With r2SCAN, we obtain for Ce<sub>9</sub>Ni<sub>26</sub>P<sub>12</sub> (P-6m2) a volume per atom of 14.3 Å³/atom. When it is measured, the volume is 15.21 Å³/atom (diffraction).